First-principles data

- BaIn2 [No. 74]: DFT (PBEsol) formation enthalpy -0.5 eV per atom
- LiMnFeF6 [No. 146]: hybrid DFT (HSE06) calculated bandgap energy 3.4 eV
- KIO3 [No. 146]: DFT (r2SCAN) calculated direct band gap 3.37 eV; vs measured: KIO3 (P1): optical gap = 4.02 eV (single crystal, 298 K, optical absorption edge)
- Na3MoCl6 [No. 193]: r2SCAN+rVV10 V/N 27 Å3/atom; vs measured: Na3MoCl6 (P-31c): volume = 25.05 Å³/atom (293 K, diffraction)
- Sb2SiO5 [Cmc21]: hybrid DFT (HSE06) calculated direct band gap 4.39 eV
- LuRh6SbAs3 [No. 187]: DFT (r2SCAN) ρ 10.67 g cm⁻³, decomposition energy (negative if stable) 34 meV atom⁻¹, atomisation energy per atom 5.05 eV per atom, N(E_F) 0.52 per eV per atom
- MnSe2O5 [Pbcn]: r2SCAN+U ρ 4.22 g cm⁻³, decomposition energy (negative if stable) -22 meV atom⁻¹; vs measured: density = 4.2 g/cm³ (ZnSe2O5 type, single crystal)
- LuIr2 [No. 227]: DFT (PBE) elastic shear modulus 95.9 GPa, Young's modulus 249 GPa
- Fe2O(AsO4) [No. 14]: r2SCAN+U largest site-resolved magnetic moment 3.70 μ_B, J_s 0.00 T, energy advantage of parallel spin alignment over the best alternative arrangement -88 meV per magnetic atom
- HfNiBe [Pnma]: DFT (PBEsol) V/N 13 Å3/atom
- CaMn2SbN [Cmcm]: DFT (r2SCAN) magnetization M 0.0 μB/atom
- Mn2Au3 [No. 139]: DFT (r2SCAN) formation enthalpy -0.3 eV per atom